When Li2NiW2O8 (P-1) is measured, the volume is 10.34 Å³/atom (diffraction). At the PBE level, lithium nickel tungsten oxide (Li₂NiW₂O₈) (space group P1̄, No. 2) shows an atomic volume of 10.6 A^3/atom.